Calculated properties

According to revTPSS, the Ba-Mg compound BaMg2 [P6_3/mmc] has a calculated band gap of 0.00 eV.

Measurements on GaP0.5As0.5 (alloy, F-43m) find a band gap of 2.05 eV. At the WC level, ordered GaP0.5As0.5 [R-3m] shows a calculated band gap of 0.00 eV.

In experiments on RbYS2 (R-3m), the band gap is 4.04 eV (doped, band edge in photoluminescence excitation). According to revPBE, RbYS2 [R-3m] has a calculated band gap of 2.37 eV.

At the DFT (PBEsol) level, BaMg2Bi2 [P-3m1] shows a calculated band gap of 0.58 eV.

Experiment gives La2O3 (P-3m1) a band gap of 5.7 eV. At the PBE+D3(BJ) level, hexagonal La2O3 [P-3m1] shows a calculated band gap of 3.89 eV.

According to r2SCAN meta-GGA, scandium indium gallium nitride (ScInGaN3) [P3m1] (+1.5% (0001) biaxial strain) has a calculated band gap of 2.01 eV.

Experiment gives unstrained AlP (F-43m) a band gap of 2.5 eV. According to HSE06 hybrid DFT, zinc-blende AlP (under biaxial strain of +1% in the (001) plane, other dimensions fixed) has a calculated band gap of 2.33 eV.

In experiments on YZn (Pm-3m), the band gap is 0 eV (a metal, no gap). At the DFT-LDA level, B2 YZn shows a calculated band gap of 0.00 eV.

According to mBJ, lead titanium oxide (PbTiO3) [P4mm] (under biaxial strain of +3% in the (001) plane, other dimensions fixed) has a calculated band gap of 2.47 eV.

According to PBE0, Cu2AlInTe4 [I-4] has a calculated band gap of 1.93 eV.

In the lab, Na (Im-3m) shows a band gap of 0 eV (bcc, a metal, no gap). At the revTPSS level, Na [Im-3m] shows a calculated band gap of 0.00 eV.

When Sr3NBi (Pm-3m) is measured, the band gap is 0.89 eV (powder, diffuse reflectance). At the GLLB-SC level, Sr3NBi [Pm-3m] shows a calculated band gap of 1.52 eV.

At the rSCAN level, MgAg2In [Fm-3m] shows a calculated band gap of 0.00 eV.

Experiment gives unstrained ZnTe (F-43m) a band gap of 2.39 eV (2 K). According to r²SCAN+rVV10, zinc-blende ZnTe (+1% (111) biaxial strain) has a calculated band gap of 1.74 eV.

At the GW (G₀W₀@PBE) level, alpha-MgH2 [P42/mnm] shows a calculated band gap of 5.61 eV.

As measured, unstrained NaBr (Fm-3m) has a band gap of 7.1 eV. At the HSE06@PBE level, rock-salt NaBr [Fm-3m] (+1% uniaxial strain along [001]) shows a calculated band gap of 5.28 eV.

In experiments on ZnO (P63mc), the band gap is 3.3 eV (hexagonal). At the DFT-LDA level, wurtzite ZnO [P63mc] shows a calculated band gap of 0.80 eV.

When Mg2Si (Fm-3m) is measured, the band gap is 0.77 eV (extrapolated to 0 K). According to HSE03, magnesium silicide (Mg2Si) [Fm-3m] has a calculated band gap of 0.45 eV.

In the lab, Rb2PdC2 (P-3m1) shows an optical gap of 2.77 eV (at the absorption edge's inflection point, at an unstated temperature, by diffuse reflectance, on a powder). At the HSE06@PBE level, rubidium palladium carbide (Rb2PdC2) [P-3m1] shows a calculated band gap of 2.50 eV.

When Ti3Al (P63/mmc) is measured, the band gap is 0 eV (metallic, no gap). According to HSE06 hybrid DFT, D019 Ti3Al has a calculated band gap of 0.00 eV.

Experimentally, AlN (P63mc) has a band gap of 6.2 eV (wurtzite, 298 K). According to PBE0@PBE, wurtzite AlN has a calculated band gap of 6.18 eV.

According to DFT (PBEsol), MgZn2S3 [I-4m2] has a calculated band gap of 2.39 eV.

At the DFT-LDA level, rubidium sodium rhodium fluoride (Rb2NaRhF6) [Fm-3m] shows a calculated band gap of 1.76 eV.

According to HSE06 hybrid DFT, scandium indium gallium nitride (Sc2InGaN4) [Cmmm] has a calculated band gap of 1.54 eV.